According to r2SCAN+SOC, ordered NaMg0.5Hg0.5 in P6_3/mmc, no. 194 has a volume of 26 Å³ per atom.

At the EAM (force field) level, TaWCo6 in P-6m2, no. 187 (under biaxial strain of +0.75% in the (0001) plane) shows a volume of 12 Å³ per atom.

At the GGA-PBE level, L10 MnNi in P4/mmm (remark: doubtful: the run may have ended in a false, metastable or unconverged electronic or spin state) shows a volume of 12 Å³ per atom. As measured, MnNi (P4/mmm) has a volume of 11.89 Å³/atom (diffraction).

At the DFT-LDA level, Pd4SiGe3 in Pm (at 5 GPa) shows a volume of 15 Å³ per atom.

According to PBE+D3(BJ), cubic SrF2 in Fm-3m (+1% biaxial strain in the (001) plane) has a volume of 17 Å³ per atom. Experimentally, unstrained SrF2 (Fm-3m) has a volume of 16.26 Å³/atom (diffraction).

At the GGA-PBE level, Ni4Cu3Al11 in Amm2, no. 38 shows a volume of 14 Å³ per atom.

At the PET-OMat-S (machine-learned potential) level, NiBe3 in Pm-3m shows a volume of 8 Å³ per atom.

At the MACE-MPA-0+D3(BJ) (machine-learned potential) level, LuAP (LuAlO3) in Cm, no. 8 shows a volume of 12 Å³ per atom.

According to r²SCAN, ordered Si0.5Sn0.5 in Cm, no. 8 (under biaxial strain of +1.5% in the (001) plane) has a volume of 27 Å³ per atom.

At the GGA-PBE level, YMg2 in P63/mmc shows a volume of 26 Å³ per atom. Measurements on it find a volume of 25.47 Å³/atom (diffraction).

At the DFT-LDA level, ordered Cd0.8Hg0.2Se in I-4m2, no. 119 (under biaxial strain of +3% in the (100) plane) shows a volume of 29 Å³ per atom.

According to DFT-LDA, trigonal tellurium in P3_121, no. 152 (under biaxial strain of -1% in the (10-10) plane) has a volume of 32 Å³ per atom. In the lab, unstrained Te (P3121) shows a volume of 34.00 Å³/atom (diffraction).

According to PET-OMAD-S (machine-learned potential), ZrSnSe4 in P-4m2 (at 4 GPa) has a volume of 23 Å³ per atom.

According to SevenNet-l3i5 (machine-learned potential), CrCoBr4 in Cmmm, no. 65 has a volume of 25 Å³ per atom.

At the PET-OMat-S (machine-learned potential) level, Li2GeWSe6 in R3 shows a volume of 23 Å³ per atom.

At the SevenNet-l3i5 (machine-learned potential) level, Al3InP4 in P-43m (+1% biaxial strain in the (001) plane) shows a volume of 22 Å³ per atom.

According to GGA-PBEsol, MgZnSnO4 in Imma has a volume of 12 Å³ per atom.

According to GGA-PBEsol, FeNi2 in I4/mmm, no. 139 has a volume of 11 Å³ per atom.

At the PET-OMat-S (machine-learned potential) level, hafnium nickel tin half-Heusler shows a volume of 19 Å³ per atom. In experiments on it, the volume is 18.76 Å³/atom (diffraction).

At the PBE+D3(BJ) level, MoReS2Se2 in P3m1 shows a volume of 18 Å³ per atom.

At the RPBE+D3 level, Mg2PCl in P3m1, no. 156 shows a volume of 22 Å³ per atom.

According to PBE+D3(BJ), WNbS2Se2 in P3m1, no. 156 (under biaxial strain of +1.6% in the (0001) plane) has a volume of 20 Å³ per atom.

At the GGA-PBEsol level, Cd3Hg3S4Se2 in Cm (+0.8% uniaxial strain along [100]) shows a volume of 26 Å³ per atom.

At the SevenNet-l3i5 (machine-learned potential) level, Mg2GeZnO4 in P4mm shows a volume of 12 Å³ per atom.

At the GFN1-xTB (tight binding) level, ordered AlP0.875As0.125 in Cm, no. 8 shows a volume of 23 Å³ per atom.

At the GGA-PBEsol level, ordered Mg0.25Cd0.5Zn0.25O in P3m1, no. 156 shows a volume of 14 Å³ per atom.

At the GGA-PBEsol level, MgLa2Ni2 in P4/mbm, no. 127 shows a volume of 22 Å³ per atom.

At the EAM (force field) level, Pt2CuAl in P4/mmm, no. 123 (uniaxially strained by +1.5% along [110]) (remark: doubtful: it relaxed to a cell whose proportions differ from the given one's by over 8%) shows a volume of 14 Å³ per atom.

According to revPBE+D3(BJ), cubic zinc telluride has a volume of 28 Å³ per atom. When it is measured, the volume is 28.08 Å³/atom (diffraction).

According to PET-OMat-S (machine-learned potential), zirconium dodecaboride (ZrB12) in Fm-3m, no. 225 has a volume of 8 Å³ per atom. When ZrB12 (Fm-3m) is measured, the volume is 7.81 Å³/atom (140 K, diffraction).

At the GGA-PBE level, InGaO3 in R-3, no. 148 shows a volume of 12 Å³ per atom. Experiment gives InGaO3 (P63/mmc) a volume of 11.42 Å³/atom (diffraction).

At the GGA-PBEsol level, PbZnSeTe in Fmmm (at 2 GPa) shows a volume of 24 Å³ per atom.